Computed values

When a V_F (q = 0) center (site 1 of 4) in InNH5OF4 (P-1) (supercell size: 24 atoms) is calculated with GW (G₀W₀@r²SCAN), the theoretical widest gap in the density of states around EF is 3.142 eV and the theoretical energy gap between occupied and unoccupied states is 2.727 eV.

When Zr2TiGeO8 (C222) is calculated with LDA, the theoretical widest gap in the density of states around EF is 2.715 eV and the theoretical energy gap between occupied and unoccupied states is 2.715 eV.

When a Hg_Zn center in Cs3ZnH5 (I4/mcm) (1 in every 4 substituted) is calculated with B3LYP, the theoretical widest gap in the density of states around EF is 4.345 eV and the theoretical energy gap between occupied and unoccupied states is 4.345 eV.

We ran HSE06 on a neutral Cu interstitial in Gd3AlO6 (Cmc21) (40-atom cell) and found that its theoretical widest gap in the density of states around EF is 3.035 eV, its theoretical energy gap between occupied and unoccupied states is 0.993 eV and its largest atomic spin magnetic moment is 6.924 μB.

We ran TASK on a neutral Si-on-Ge antisite (site 5 of 5) in SiGe5N8 (Pm) (28-atom cell) and found that its theoretical widest gap in the density of states around EF is 3.873 eV and its theoretical energy gap between occupied and unoccupied states is 3.873 eV.

When ZnCd3Se4 (P-43m) is calculated with PBE0@PBE, the theoretical widest gap in the density of states around EF is 2.194 eV and the theoretical energy gap between occupied and unoccupied states is 2.194 eV.

When a Re_Ga center (site 2 of 2) in γ-GaSe (7.14% Re-doped) is calculated with r²SCAN+rVV10, the theoretical widest gap in the density of states around EF is 0.710 eV and the theoretical energy gap between occupied and unoccupied states is 0.710 eV. As measured, undoped GaSe (R3m) has a band gap of 2.0 eV.

When an Al_Pb center in PbCdSe2 (P63mc) (1 in every 8 substituted) is calculated with LDA, the theoretical widest gap in the density of states around EF is 0.725 eV and the theoretical energy gap between occupied and unoccupied states is 0.000 eV.

When TlCuHfSe3 (Cmcm) is calculated with PBEsol, the theoretical widest gap in the density of states around EF is 0.335 eV and the theoretical energy gap between occupied and unoccupied states is 0.335 eV.

When SnB2TiO6 (R-3) is calculated with HSE06, the theoretical widest gap in the density of states around EF is 3.169 eV and the theoretical energy gap between occupied and unoccupied states is 3.169 eV.

When Cd5HgS4Te2 (P1) is calculated with r2SCAN, the theoretical widest gap in the density of states around EF is 0.357 eV and the theoretical energy gap between occupied and unoccupied states is 0.357 eV.

When Na4MgGe2Se6 (C2) is calculated with PBE0, the theoretical widest gap in the density of states around EF is 3.562 eV and the theoretical energy gap between occupied and unoccupied states is 3.562 eV. Experiment gives Na4MgGe2Se6 (C2) a band gap of 2.53 eV (UV-vis-NIR diffuse reflectance).

We ran GW (G₀W₀@r²SCAN) on a Zr_i (q = 0) center in Na2ZrF6 (P-31m) (supercell size: 27 atoms) and found that its theoretical widest gap in the density of states around EF is 5.795 eV and its theoretical energy gap between occupied and unoccupied states is 2.118 eV.

When Ge substituting for Sn in Cd2SnSe4 (I-4) (1 in 5) is calculated with HSE06, the theoretical widest gap in the density of states around EF is 1.745 eV and the theoretical energy gap between occupied and unoccupied states is 1.745 eV.

We ran HSE06+D3(BJ) on YInSe3 (P3m1) and found that its theoretical widest gap in the density of states around EF is 1.556 eV and its theoretical energy gap between occupied and unoccupied states is 1.556 eV.

We ran HSE06 on SnGeSe2 (P3m1) and found that its theoretical widest gap in the density of states around EF is 0.385 eV and its theoretical energy gap between occupied and unoccupied states is 0.385 eV.